DFT results

Q: What does r2SCAN give for tetragonal Pd2SrP2 in P4/mmm?
A: The mass per unit volume is 6.736 g/cc, the average distance from each atom to its closest neighbor is 2.562 angstrom, the lattice constant a is 4.202 angstrom, the c-axis lattice parameter is 5.060 angstrom and the mean bond length between the Sr site and its 16 nearest neighbours is 3.237 angstrom.

Task: estimate the r2SCAN result for tetragonal V2Ba2Se2OF2 in I4/mmm (remark: not the ground state; without LO-TO splitting).
Answer: highest Γ-point phonon frequency 353 1/cm

Measurements on unstrained Al5C3N (P63mc) find a volume of 11.22 Å³/atom (diffraction).
Task: estimate the vdW-DF3-opt2 result for hexagonal Al5C3N in P6_3mc (uniaxially strained by -0.5% along [11-20]).
Answer: volume per atom 11.5 Å³/atom

Q: What does LDA give for hexagonal AuLiBa2As2 in P-6m2 (+1% biaxial strain parallel to (10-10))?
A: The mean density of states in a window of roughly ±0.2 eV centred on EF is 0.027 states/eV per atom.

Task: estimate the PBEsol result for tetragonal Al2VNb in I4/mmm.
Answer: mean density of states in a window of roughly ±0.2 eV centred on EF 0.643 states/eV per atom, average electron speed at the Fermi level 4.498 10⁵ m/s, direction-averaged Drude plasma frequency 5.203 eV, basal-plane Drude plasma energy ħω_p 4.555 eV, free-carrier plasma energy in the c direction 6.303 eV and direction-averaged ρλ 9.666 10⁻¹⁶ Ω m²

Q: What does HSE06 give for Cd3Zn3S2Te4 in Cm?
A: The calculated electronic band gap is 1.05 eV.

In experiments on AlYSi (Cmcm), the volume is 19.57 Å³/atom (diffraction).
Q: What does SG4 give for hexagonal AlYSi in P-62m?
A: The volume per atom is 19.0 Å³/atom.

Task: estimate the vdW-DF-cx result for SrLaNi2N2 in P-4m2.
Answer: mean density of states in a window of roughly ±0.2 eV centred on EF 0.568 states/eV per atom, DOS spin polarization near EF 4.65 % and maximum site-projected spin moment 0.119 Bohr magnetons

Task: estimate the r²SCAN+rVV10 result for trigonal TlCdCsCl6 in P312 (+1.5% (0001) biaxial strain, out-of-plane dimension fixed).
Answer: total energy per atom referenced to zero strain 2.245 meV per atom and ⟨σ∥⟩ (tension positive) 0.688 GPa

Task: estimate the HSE06+D3(BJ) result for rhombohedral ZnCuEu2 in R3m.
Answer: enthalpy of formation -0.07 eV per atom

Task: estimate the WC result for tetragonal Ga2MgSe4 in I-42m.
Answer: enthalpy of formation -0.75 eV per atom

Task: estimate the EAM (force field) result for cubic Ag3Pt in Pm-3m (uniaxially strained by +1% along [001]).
Answer: volume per atom 16.0 Å³/atom